First-principles data

DFT-PBE predicts that TaNb2C3(001) surface in Immm (14.3 Å slab) has a surface energy of 2.98 J/m2.

HSE06@PBE gives hafnium germanate(001) surface in I41/a (10.6 Å slab) a calculated smallest direct gap of 5.538 eV.

SevenNet-l3i5 (machine-learned potential) predicts that beta-trisilicon tetranitride has a formation energy of -1.14 eV/atom. When it is measured, the formation enthalpy is -828 kJ/mol (powder, 298.15 K, fluorine combustion calorimetry).

DFT-PBE predicts that the point defect Hf_Nb in sodium metaniobate in R3c (substitution level 1/6) (remark: doubtful) has a net spin moment of the cell of 0.484 μB and a largest spin moment on one atom of 0.049 μB.

SevenNet-0 (machine-learned potential) predicts that Y4O4BrCl3 in I4mm has a bulk modulus of 28 GPa.

DFT-PBE predicts that Li2MnCoAs2(001) surface in P-4m2 (12.4 Å slab) (remark: doubtful) has a surface energy of 0.33 J/m2.

LAK predicts that a sheet of InSb3Se3S3 (remark: doubtful) has an ionization energy of 5.32 eV.

DFT-PBEsol gives Cd substituting for Ga in Ga4Sb3P in P-43m (1 in 16) a substitution energy of 0.64 eV.

MACE-MPA-0 (machine-learned potential) predicts that the neutral point defect v_O (4-fold site) in Sr2HfSnO6 in I4/m (relative to the pure elements, supercell of 30 atoms) has a formation energy of 4.90 eV.

PET-MAD-S 1.6 (machine-learned potential) gives the neutral point defect v_Li (next to 4 Al and 4 Li) in Li2PdAl in F-43m (relative to the pure elements, supercell of 64 atoms) a formation energy of 0.93 eV.

DFT-PBE gives Li4CdP2 in R-3m a hole mass (harmonic mean over directions) of 0.644 m_e, a shear modulus (Hill average) of 17.13 GPa, a Young's modulus (Hill average) of 43.93 GPa, an elastic constant C11 of 71.98 GPa and an elastic constant C12 of 11.03 GPa.

DFT-PBE gives the point defect Si_P in a sheet of MnPTe3 (substitution level 1/6) a density of states within about 0.4 eV of the Fermi level of 0.466 states/eV per atom, a spin polarisation near the Fermi level of 36.69 %, a net spin moment of the cell of 25.16 μB and a largest spin moment on one atom of 3.924 μB.